Calculated properties

Crystal	Symmetry	System	Functional	Remark	Result	lab value
InPdCu2Sn8	I4/mmm	-	r2SCAN+rVV10	-	enthalpy of formation 0.01 eV/atom	-
RhPt<sub>2</sub>Zn	Cmmm, orthorhombic	-4.5% equibiaxial strain in (001), other strain components zero	LDA	-	frequency of the lowest Γ-point optical mode (negative values denote imaginary frequencies) 75.99 cm-1	-
Cs<sub>2</sub>LiInCl<sub>6</sub>	P-3m1, trigonal	-	PET-OMat-S (machine-learned potential)	-	B<sub>0</sub> 11 GPa	-
AgZnIn2	Amm2	-	optB88-vdW	-	N(E) within ~0.2 eV of E<sub>F</sub> 0.335 states/eV per atom; average v<sub>F</sub> 11.10 10⁵ m/s	-
Zr4SiGe3Te2Se2	Fmm2	-	r2SCAN	-	average distance between Ge and its 8 nearest neighbours 2.732 Å	-
Ti<sub>3</sub>Ge	I4/mmm, tetragonal	-	PET-OMat-S (machine-learned potential)	-	frequency of the lowest Γ-point optical mode (negative values denote imaginary frequencies) 152.9 cm-1	-
In2TeSe	P4mm	-	PBEsol	-	frequency of the lowest Γ-point optical mode (negative values denote imaginary frequencies) 35.90 cm-1; ρ<sub>ph</sub>(300 K) in the ab plane 29.32 micro-ohm cm; ρ<sub>c</sub> (phonon-limited, 300 K) 49.71 micro-ohm cm; electron-phonon coupling parameter 0.927; electronic mean free path at T = 300 K 4.217 nm	-
GaIn<sub>4</sub>As<sub>3</sub>P<sub>2</sub>	R3m, rhombohedral	3 GPa	SG4	without LO-TO splitting	top zone-centre optical mode 337 cm-1	-
TlCdPCl<sub>6</sub>	P312, trigonal	-	PBEsol	-	average high-frequency dielectric constant 4.164; direction-averaged n(0) 2.041; optical anisotropy Δn (n<sub>e</sub> − n<sub>o</sub>) -0.068	-
PbHfO3	P21/m	-	PET-OMat-S (machine-learned potential)	-	volume per atom 15.4 Å³/atom	PbHfO3 (Pbam): volume 14.10 Å³/atom (100 K, diffraction)
LaAu<sub>2</sub>Ag<sub>2</sub>	I4/mmm, tetragonal	-	HSE06	-	frequency of the lowest Γ-point optical mode (negative values denote imaginary frequencies) 64.74 cm-1	-
MgCuInTeS2	Cm	-	PBEsol	-	v<sub>L</sub> (polycrystal) 4.351 km/s; transverse wave speed c<sub>T</sub> in a polycrystalline solid 2.090 km/s; Debye temperature from elastic constants 241.7 K	-
NiPt4Al5	P4/mmm	-	LDA (VWN)	-	N(E) within ~0.2 eV of E<sub>F</sub> 0.355 states/eV per atom	-
PbWO4	Cmcm	-	r2SCAN	-	frequency of the lowest Γ-point optical mode (negative values denote imaginary frequencies) -265.2 cm-1; average high-frequency dielectric constant 6.897; direction-averaged n(0) 2.626	PbWO4 (I41/a): electronic permittivity 4.3 (single crystal, in the basal plane, 293 K, infrared reflectivity oscillator fit); PbWO4 (raspite): refractive index 2.27 (single tabulated value)
Mn<sub>3</sub>CdN	Pm-3m, cubic	with the lattice vectors of Mn<sub>3</sub>ZnN	r2SCAN	without LO-TO splitting	top zone-centre optical mode 647 cm-1	-
TiRuNiAl	F-43m, cubic	-	PET-OMat-S (machine-learned potential)	without LO-TO splitting	top zone-centre optical mode 314 cm-1	-
Ca<sub>2</sub>PtSe	P4/mmm, tetragonal	-	PBEsol	-	stiffness matrix element C33 122.2 GPa; stiffness matrix element C44 18.39 GPa; Poisson's ratio (Voigt–Reuss–Hill average) 0.284; v<sub>L</sub> (polycrystal) 3.930 km/s; transverse wave speed c<sub>T</sub> in a polycrystalline solid 2.159 km/s; Debye temperature from elastic constants 246.2 K	-
Sr<sub>3</sub>Ga<sub>2</sub>SnGe	Imm2, orthorhombic	-	SevenNet-l3i5 (machine-learned potential)	-	Hill-averaged shear modulus G<sub>H</sub> 16.46 GPa; isotropic Young's modulus in the Voigt–Reuss–Hill (VRH) scheme 42.74 GPa; Poisson's ratio (Voigt–Reuss–Hill average) 0.298; v<sub>L</sub> (polycrystal) 3.485 km/s; transverse wave speed c<sub>T</sub> in a polycrystalline solid 1.869 km/s; Debye temperature from elastic constants 200.2 K	-
K<sub>3</sub>In<sub>2</sub>I<sub>5</sub>	C2/m, monoclinic	-	PBEsol	-	volume per atom 41.8 Å³/atom	-
La<sub>4</sub>Rh<sub>4</sub>PbSi<sub>3</sub>	I4mm, tetragonal	with the lattice vectors of Y<sub>4</sub>Rh<sub>4</sub>PbSi<sub>3</sub>	OFR2	-	N(E) within ~0.4 eV of E<sub>F</sub> 0.836 states/eV per atom	-
Ag<sub>2</sub>SeI<sub>4</sub>	I4/m, tetragonal	-	HSE06	-	calculated bandgap energy 2.36 eV	-
TiCu3Al2	P4/mmm	-	r2SCAN	-	volume per atom 13.3 Å³/atom	-
Hg7Se2Te5	R3m	-	PBEsol	-	frequency of the lowest Γ-point optical mode (negative values denote imaginary frequencies) 13.23 cm-1	-
chalcopyrite ZnSiN<sub>2</sub>	-	-	HSE06	-	calculated bandgap energy 4.60 eV	-
BaIrZn<sub>3</sub>	I4mm, tetragonal	-	PET-OMAD-S (machine-learned potential)	doubtful: it relaxed to a cell whose proportions differ from the given one's by over 8%	enthalpy of formation -0.15 eV/atom	-
Hg<sub>2</sub>SnGeAs<sub>3</sub>P	P1, triclinic	-	PET-MAD-S 1.6 (machine-learned potential)	-	Hill-averaged shear modulus G<sub>H</sub> 26.97 GPa; isotropic Young's modulus in the Voigt–Reuss–Hill (VRH) scheme 70.51 GPa; maximum zone-centre vibrational frequency of the computational cell 328.4 cm-1; ΔE<sub>mix</sub> vs. I-4 Hg<sub>2</sub>SnGeP<sub>4</sub> and I-4 Hg<sub>2</sub>SnGeAs<sub>4</sub> 0.949 meV/atom; Poisson's ratio (Voigt–Reuss–Hill average) 0.307; v<sub>L</sub> (polycrystal) 3.792 km/s	-
Hf<sub>2</sub>MnRh	P4/mmm, tetragonal	-	PBEsol	-	N(E) within ~0.2 eV of E<sub>F</sub> 0.302 states/eV per atom; average v<sub>F</sub> 3.867 10⁵ m/s	-
Ga2O3	R3m	-0.5% biaxial strain in the (0001) plane	B1WC	-	calculated bandgap energy 3.51 eV	unstrained Ga2O3 (monoclinic, C2/m): band gap 4.9 eV
V<sub>5</sub>Cr<sub>3</sub>	R32, rhombohedral	-	r2SCAN	-	enthalpy of formation 0.15 eV/atom	-
MoMnIrNi	Pmmm, orthorhombic	-	PBEsol	doubtful	calculated bandgap energy 0.00 eV	-
YSeF	P-6m2	-	r2SCAN+D3(BJ)	-	volume per atom 18.0 Å³/atom	YSeF (Pnma): volume 21.28 Å³/atom (diffraction)
MgZnSe2	Pmn21	-	PBEsol	-	enthalpy of formation -0.89 eV/atom	-